| Crystal | Space group | System | Functional | Remark | Result | observed |
|---|---|---|---|---|---|---|
| MnZr$_3$Sc$_3$Sb$_2$ | P-62m | $\mathrm{Mn_{Zr}}^{×}$, 27-atom cell, μ$_i$ = μ$_i$(pure element) | DFT-PBEsol | doubtful: it relaxed to a cell whose proportions differ from the given one's by over 8% | formation energy 1.11 eV | - |
| wolframite WNiO$_4$ | - | - | hybrid DFT (HSE06) | not the ground state | calculated band gap 3.18 eV | optical gap 3.0 eV (from a Tauc plot that assumes an indirect gap, at room temperature, by optical absorption, on a platelet of compacted powder) |
| Pt2Te3 | R-3c | Au substituting for Pt, 1 in 12 | SOGGA11 | - | density of states within about 0.4 eV of the Fermi level 0.458 states/eV per atom | - |
| BiMgS$_2$Br | - | slab model of the (100) surface, ~13 Å thick, indexed on the ordered crystal's axes | GW (G₀W₀@PBEsol) | - | calculated smallest direct gap 2.531 eV | - |
| Ca2Cu3AlGe4 | P-4m2 | - | MACE-MPA-0 (machine-learned potential) | - | formation energy -0.40 eV per atom | - |
| K$_2$BF$_6$ | Cm | - | BEEF-vdW | - | density of states within about 0.4 eV of the Fermi level 0.297 states/eV per atom | - |
| AgCaGe$_2$ | - | slab model of the (010) surface, film thickness ~8 Å, plane indexed on the ordered lattice, Cu replacing the outermost Ag atoms | hybrid DFT (HSE06) | - | calculated band gap 0.00 eV | - |
| NbTaSi | Fmmm | (110) slab, 6.6 Å slab | DFT (r2SCAN) | - | surface energy 2.57 J/m² | - |
| AgC$_4$NH$_3$I | P-1 | $\mathrm{Al_{C}}$ (site 3 of 4), 1/16 substitution | r2SCAN+D3(BJ) | - | net spin moment of the cell 1 μB; largest spin moment on one atom 0.209 μB | - |
| Ga$_2$PtHf$_2$ | C2/m | (100) slab, 9.0 Å slab | hybrid DFT (HSE06) | - | density of states within about 0.2 eV of the Fermi level 0.519 states/eV per atom | - |
| HfPbO$_3$ | P-1 | $\mathrm{F_{O}}$ (next to 3 Hf), 1/18 substitution | SevenNet-l3i5 (machine-learned potential) | - | substitution energy 0.08 eV | - |
| Co2AlSi | - | (110) film, about 8 Å thick (on the ordered crystal's own axes), with Zn for the outermost Al | HISS | - | calculated band gap 0.00 eV | - |
| In$_2$Sc$_2$S | R-3m | (11-20) slab, 8.7 Å slab | hybrid DFT (HSE06) | - | work function 3.06 eV | - |
| gamma-CuTi | P4/nmm | $\mathrm{Li_{Cu}}$, Li doping level: 25% | mTASK | - | density of states within about 0.4 eV of the Fermi level 0.531 states/eV per atom | - |
| ZnIr$_4$Nb$_3$ | P4/mmm | (110) slab, 8.1 Å slab | PET-OMat-S (machine-learned potential) | - | surface energy 2.37 J/m² | - |
| Co$_2$Ta | Cmcm | - | DFT-PBEsol | - | lattice constant a 4.697 Å; lattice constant b 8.136 Å; lattice constant c 7.662 Å; density 13.56 g/cm³; mean distance to the nearest neighbour 2.472 Å; mean distance from Ta to its 16 nearest neighbours 2.783 Å | Co2Ta (α, MgZn2 type, P63/mmc): density 12.73 g/cm³ (X-ray density, X-ray diffraction) |
| CrZnScO$_4$ | Imma | $\mathrm{S_{O}}$ (next to 2 Cr, 1 Sc and 1 Zn), 1/16 substitution | DFT-PBEsol | - | net spin moment of the cell 0.000 μB; largest spin moment on one atom 2.397 μB | - |
| Hf3Ta4C7 | R-3m | - | DFT-PBEsol | - | elastic constant C33 550.1 GPa; elastic constant C44 245.0 GPa; Poisson's ratio (Hill average) 0.210 | - |
| InZr$_6$Hf | P4/mmm | $\mathrm{V_{In}}^{×}$, 32-atom cell, μ$_i$ = μ$_i$(pure element) | DFT-PBEsol | - | formation energy 3.41 eV | - |
| Al$_3$AgLa$_3$Ge$_2$ | P31m | $\mathrm{Ag_{Al}}^{×}$, 27-atom cell, μ$_i$ = μ$_i$(pure element) | N12 | doubtful: it includes the strain energy of another functional's geometry | formation energy 0.22 eV | - |
| Zr$_2$HfScN | P2/m | $\mathrm{W_{Zr}}$, 1/12 substitution | hybrid DFT (HSE06) | - | substitution energy 1.69 eV | - |
| arsenopyrite-type FeAsSe | - | (010) slab, 11.6 Å slab | hybrid DFT (HSE06) | - | ionization energy 4.84 eV | - |
| Zn$_2$TiMg | Fm-3m | - | r2SCAN+D3(BJ) | - | formation energy -0.13 eV per atom | - |
| Mo$_2$TiHfN$_4$ | C2/m | (010) slab, 4.3 Å slab | r2SCAN+rVV10 | - | surface energy 2.88 J/m² | - |